Compound, Space group, System, Functional, Theoretical smallest direct gap [eV], measured
ScYSi2O7, C2, -, GGA-PBE, 4.854, -
tetragonal SrCaTi₂O₆, I4̄2m, external pressure of 6 GPa, HSEsol, 3.748, -
orthorhombic In₇P₆As, Imm2, uniaxial strain ∥ [001]: -1%, GGA-PBE, 0.263, -
orthorhombic HfZrGe₂O₈, Pmmm, lattice parameters set to HfZrTi₂O₈ values, GGA-PBE, 0.711, -
tetragonal PbSnO₃, P4mm, -, GW (G₀W₀@PBE), 3.588, "PbSnO3 (Fd-3m): band gap = 2.8 eV (powder, UV-vis diffuse reflectance)"
trigonal SnPBr, P3m1, external pressure of 0.5 GPa, HSE06@PBE, 1.760, -
trigonal ordered In₀.₅Ga₀.₅P, P3m1, "(0001) in-plane biaxial strain of +1.6%, no out-of-plane cell relaxation", HSE06@PBE, 1.211, "unstrained In0.5Ga0.5P (alloy, F-43m): band gap = 1.9 eV (295 K)"
trigonal In₃GaSe₃S, P3m1, -1% biaxial strain parallel to (0001), PBE0@PBE, 1.939, -
trigonal ordered Mg₀.₅Zn₀.₅Se, P3m1, -, revPBE, 1.595, -
wurtzite GaP, -, uniaxial strain ∥ [112̄0]: +1.6%, GW (G₀W₀@LDA), 1.918, "GaP (wurtzite, P63mc): band gap = 2.13 eV (nanostructure, 4 K)"
cubic Ca₃AsCl₃, Pm3̄m, -, PBE0@PBE, 3.543, -
GaAlN2, P3m1, "+2% uniaxial strain along [0001], other dimensions held", HSE06@PBE, 3.848, -